Benchmark for CsK2AuO2 (Pnma)

Volume. Calculations give 23.79 Å³/atom with r2SCAN. In the lab it is 23.91 Å³/atom (diffraction).